Compound	Symmetry	System	lab value	Functional	Remark	Result
ZrPbO2Br2	#99	-	-	r2SCAN+rVV10	-	average electron effective mass 1.19 m_e
PbGeCO	#156	-	-	AM05	doubtful	density of states N(E) averaged over approximately EF ± 0.2 eV 0.170 states/eV per atom
ZrCa3CAs2	#187	-	-	DFT (PBEsol)	-	density of states N(E) averaged over approximately EF ± 0.2 eV 0.432 states/eV per atom
Ca4As2Se	#187	-	-	DFT (r2SCAN)	-	average electron effective mass 0.26 m_e
WZrN2	#164	-	-	PET-OMat-S (machine-learned potential)	-	wavenumber of the lowest-lying optical phonon at the Brillouin zone centre (negative if imaginary) 131.6 cm^-1
MnVAs	#129	-	-	DFT (PBE)	doubtful	theoretical electronic band gap 0.00 eV
AuGaSe2	R3m	-	-	MACE-MPA-0 (machine-learned potential)	-	heat of formation -0.27 eV per atom
Mn3AlC	Pm-3m	-	ordered moment = 1.25 μB (perovskite type, for Mn)	DFT (PBE)	-	density of states N(E) averaged over approximately EF ± 0.2 eV 0.711 states/eV per atom; degree of spin polarisation around EF -39.63 %; largest local spin magnetic moment μ_spin 1.208 μB
simple cubic Sn	-	-	-	DFT (r2SCAN)	-	density of states N(E) averaged over approximately EF ± 0.2 eV 0.537 states/eV per atom; average band velocity magnitude at EF 13.52 10⁵ m/s
zinc-blende AlP	-	-	microindentation hardness = 5.5 GPa, Debye temperature = 687 K (300 K)	DFT (LDA)	-	ν_VRH 0.265; estimated Vickers hardness (empirical correlation) 7.453 GPa; polycrystalline longitudinal sound velocity 8.014 km s⁻¹; speed of sound (shear waves, polycrystal) 4.530 km s⁻¹; Debye temperature ΘD from the average sound velocity 552.5 K
CuIr2	#225	at 20 GPa	-	DFT (LDA)	-	theoretical electronic band gap 0.00 eV
NiAs-type RhTe	-	-	a = 3.99, c = 5.66 Å (diffraction)	DFT (PBEsol)	-	mass per unit volume 9.831 g/cm^3; nearest-neighbor distance averaged over all atoms 2.704 Å; lattice parameter a 4.006 Å; lattice parameter c 5.602 Å; ⟨dNN⟩ (Rh site, 8-fold coordination) 2.728 Å
Cd3ZnTe2Se2	Amm2	-2.4% uniaxial strain along [001]	-	HSE06@PBE	-	theoretical electronic band gap 1.23 eV
wurtzite GaP	P63mc	-	-	DFT (PBE)	-	wavenumber of the lowest-lying optical phonon at the Brillouin zone centre (negative if imaginary) 74.72 cm^-1
CdCaAsI	#25	uniaxial strain ∥ [001]: +1%	-	HSE06@PBE	-	theoretical electronic band gap 1.69 eV
CoBaF4	#36	-0.5% biaxial strain parallel to (001)	-	MACE-MPA-0 (machine-learned potential)	-	strain energy per atom 0.172 meV per atom; average in-plane stress (σxx + σyy)/2 (tensile > 0) -0.344 GPa
Y2Lu4O9	#146	-	-	DFT (PBEsol)	-	heat of formation -3.56 eV per atom
WC-type VN	-	uniaxial [1-100] strain of +3%, laterally clamped	-	rSCAN	-	density of states N(E) averaged over approximately EF ± 0.2 eV 0.116 states/eV per atom
AlB3N4	#44	at 3 GPa	-	PBE+D4	doubtful	directionally averaged hole effective mass (harmonic mean) 1.136 m_e
SiIn	#119	at 2 GPa	-	revTPSS	-	density of states N(E) averaged over approximately EF ± 0.2 eV 0.453 states/eV per atom; average band velocity magnitude at EF 10.65 10⁵ m/s
Au	-	-	bulk modulus = 180 GPa (fcc)	DFT (PBE)	-	bulk modulus K 139 GPa
MnI2	C2/m	-	MnI2 (hexagonal, P-3m1): ordered moment = 4.6 μB (for Mn, neutron diffraction)	rVV10	-	G_VRH 11.12 GPa; Young's modulus E in the Hill approximation 28.59 GPa; largest local spin magnetic moment μ_spin 4.396 μB; ν_VRH 0.285
Ru3W	#166	-	-	DFT (r2SCAN)	-	heat of formation 0.41 eV per atom
ordered Mg0.5Zn0.5Ga2O4	#216	-	Mg0.5Zn0.5Ga2O4 (alloy, spinel, Fd-3m): optical gap = 4.75 eV (single crystal, pseudo-direct, optical absorption)	DFT (PBEsol)	-	theoretical electronic band gap 2.81 eV
Zr3LaSi4	#6	-2.25% biaxial strain parallel to (001)	-	TPSS	-	density of states N(E) averaged over approximately EF ± 0.2 eV 0.428 states/eV per atom
Ga3P2N	#36	uniaxial strain ∥ [001]: +2.4%	-	HSE06@PBE	-	theoretical electronic band gap 2.32 eV
ZnGeTi2O6	#146	-	-	mBJ	-	directionally averaged hole effective mass (harmonic mean) 2.781 m_e
C14 ZrMn2	P63/mmc	-	-	RPBE	doubtful	atomic volume 14.8 A^3/atom
Ge2SiN4	#9	-	-	DFT (r2SCAN)	-	atomic volume 10.7 A^3/atom
HgMg5STe2Se3	#8	+2.4% biaxial strain parallel to (100)	-	HSE06@PBE	-	theoretical lowest direct band-gap energy E_dir 2.063 eV
YGa2N3	Immm	-	-	PET-OMAD-S (machine-learned potential)	-	atomic volume 11.2 A^3/atom
ordered AlP0.8As0.2	#44	-	-	RPBE	-	theoretical lowest direct band-gap energy E_dir 1.525 eV